Simulation summary

Within r²SCAN+rVV10, C2H4Sb4 [Cc, no. 9] (remark: doubtful) is found to have a harmonic mean of the directional hole effective masses of 0.775 m_e.

As2S2Se [R3m] (-0.5% biaxial strain in the (0001) plane) was studied in r²SCAN+D3(BJ) (remark: doubtful), where its m_e* equals 0.23 m_e.

Within r2SCAN meta-GGA, NiFeAg2Co6 [Amm2, no. 38] is found to have a mean density of states in a window of roughly ±0.2 eV centred on E_F of 0.746 states/eV per atom, a spin polarization near E_F of -63.31 % and a maximum atom-resolved spin moment of 3.121 Bohr magnetons.

PbAgSeF [P4/nmm, no. 129] was studied in DFT (PBEsol), where its formation energy equals -1.0 eV atom⁻¹.

Pd2AgCu2In [P-6m2] (at 4 GPa) was studied in HSE06 hybrid DFT, where its theoretical energy band gap equals 0.0 eV.

Within DFT (PBEsol), PbCr5 [Cmmm, no. 65] is found to have an atomic volume of 13 Å3/atom.

MnLaGe [Pmmn, no. 59] (90° spin spiral) was studied in HISS, where its mean density of states in a window of roughly ±0.4 eV centred on E_F equals 0.349 states/eV per atom and its maximum atom-resolved spin moment equals 4.007 Bohr magnetons. Measurements on MnLaGe (P4/nmm) find an ordered moment of 3.58 μB (for Mn, 2 K, neutron powder diffraction).

FeMo4Ti5 [P4/mmm, no. 123] was studied in r2SCAN meta-GGA, where its formation energy equals 0.0 eV atom⁻¹.

Within r2SCAN meta-GGA, Al3Cu3Ru4 [Cm, no. 8] is found to have a shortest Ru–neighbor distance in the first coordination shell of 2.555 angstrom and a maximum distance from Ru to its first-shell neighbors of 2.888 angstrom.

Within HSE06+D3(BJ), Ti2Hf3Se9Te [P3m1, no. 156] (-4.5% uniaxial deformation along [11-20]) (remark: doubtful: the average over energy may be far from the value at the Fermi level itself, and can even change the other way) is found to have a mean density of states in a window of roughly ±0.4 eV centred on E_F of 0.133 states/eV per atom.

Within r2SCAN meta-GGA, CdAgSbS4 [C2, no. 5] (ordered C2 structure) (remark: doubtful) is found to have a m_e* of 6.85 m_e.

Within PET-OMat-S (machine-learned potential), scrutinyite (lead(IV) oxide) (external pressure of 6 GPa) is found to have an atomic volume of 14 Å3/atom. When PbO2 (Pbcn) at ambient pressure is measured, the volume is 13.49 Å³/atom (diffraction).

Within r2SCAN meta-GGA, Co6HfZr2Si6 [C2/m] is found to have a shortest Si–neighbor distance in the first coordination shell of 2.215 angstrom and a maximum distance from Si to its first-shell neighbors of 2.351 angstrom.

Within r2SCAN meta-GGA, Al5CoNb [P4/mmm, no. 123] is found to have a mean density of states in a window of roughly ±0.2 eV centred on E_F of 0.445 states/eV per atom.

Within r2SCAN meta-GGA, Pb2ZnGe2O7 [P-421m] (at 3 GPa) is found to have a volume change of -3.584 %.

Within MACE-MPA-0 (machine-learned potential), USrCa2O6 [R-3, no. 148] is found to have a C44 of 40.66 GPa, a Voigt-Reuss-Hill Poisson ratio ν_VRH of 0.293, a v_L (polycrystal) of 5.366 km/s, a shear sound speed (polycrystalline) of 2.905 km/s and a Debye temperature from elastic constants of 381.0 K.

krypton (Kr) [P63/mmc, no. 194] (external pressure of 1.5 GPa) was studied in HSE06+D3, where its unit-cell edge length a equals 3.838 angstrom, its c-axis lattice parameter equals 6.268 angstrom, its mass density equals 3.480 g/cm3, its mean NN distance equals 3.838 angstrom, its shortest Kr–neighbor distance in the first coordination shell equals 3.838 angstrom and its maximum distance from Kr to its first-shell neighbors equals 3.838 angstrom. Experiment gives Kr (P63/mmc) a = 4 Å (film, 26 K). Experiment gives Kr (fcc, Fm-3m) at ambient pressure a density of 3.09 g/cm³.

GaCr4Mo [F-43m, no. 216] was studied in HSE06 hybrid DFT (remark: without LO-TO splitting), where its highest-frequency Γ mode without LO–TO splitting equals 393 cm-1.

Within PET-OMat-S (machine-learned potential), ZrW2VSi4 [C2/m] is found to have a G_H of 43.93 GPa, a Hill-averaged Young's modulus of 121.2 GPa, a Voigt-Reuss-Hill Poisson ratio ν_VRH of 0.380, a v_L (polycrystal) of 5.204 km/s, a shear sound speed (polycrystalline) of 2.293 km/s and a Debye temperature from elastic constants of 309.4 K.

AlCo5 [P4/mmm, no. 123] was studied in HISS, where its mean density of states in a window of roughly ±0.2 eV centred on E_F equals 0.309 states/eV per atom, its spin polarization near E_F equals -34.74 % and its maximum atom-resolved spin moment equals 2.036 Bohr magnetons.

Within PET-OMAD-S (machine-learned potential), γ-trilithium phosphate ((010)-plane biaxial strain: +1%) is found to have an atomic volume of 10 Å3/atom. When unstrained Li3PO4 (Pnma) is measured, the volume is 9.83 Å³/atom (diffraction).

Within DFT (PBEsol), KHoSe2 [R-3m, no. 166] (constrained to the HoTlSe2 lattice) is found to have a total magnetic moment per atom of 1.0 μ_B/atom.

B7NAs6 [I-4m2, no. 119] was studied in PET-OMat-S (machine-learned potential), where its softest optical mode frequency at q = 0 (negative if unstable) equals -381.8 cm-1.

Within DFT (PBEsol), InSc2N [R-3m, no. 166] (+2% uniaxial deformation along [0001]) is found to have a mean density of states in a window of roughly ±0.2 eV centred on E_F of 0.525 states/eV per atom, a mean carrier speed at the Fermi energy of 4.433 10⁵ m/s, an energy relative to the unstrained structure of 3.832 meV per atom and an applied uniaxial stress (σ > 0 for tension) of 3.727 GPa.

Within r²SCAN+rVV10, SrHfPb2O6 [F-43m] is found to have a m_e* of 0.37 m_e.

AlPtLaO6 [P312, no. 149] was studied in MS2 (remark: doubtful: it includes the strain energy of another functional's geometry), where its formation energy equals -2.1 eV atom⁻¹.

Within r²SCAN+rVV10, silver(I) selenide (Ag2Se) [P-3m1, no. 164] is found to have a mean density of states in a window of roughly ±0.2 eV centred on E_F of 0.172 states/eV per atom.

Within r²SCAN+D3(BJ)-ATM+SOC, Hg2Cd3Se4Te [Imm2, no. 44] is found to have a formation energy of -0.5 eV atom⁻¹.

Within DFT-LDA, Sn5Se7 [P-3m1] (remark: doubtful: it includes the strain energy of another functional's geometry) is found to have a formation energy of -0.4 eV atom⁻¹.

Within HSE06 hybrid DFT, HfTa2Sr3O9 [P-3m1, no. 164] is found to have a formation energy of -3.1 eV atom⁻¹.

ZrNbGaC [P-6m2] was studied in DFT (PBEsol), where its C33 equals 259.7 GPa, its C44 equals 117.9 GPa, its Voigt-Reuss-Hill Poisson ratio ν_VRH equals 0.253, its v_L (polycrystal) equals 6.403 km/s, its shear sound speed (polycrystalline) equals 3.683 km/s and its Debye temperature from elastic constants equals 491.4 K.

Within DFT-LDA, InRu4Zr5 [P4/mmm, no. 123] (remark: doubtful) is found to have a mean density of states in a window of roughly ±0.2 eV centred on E_F of 0.382 states/eV per atom.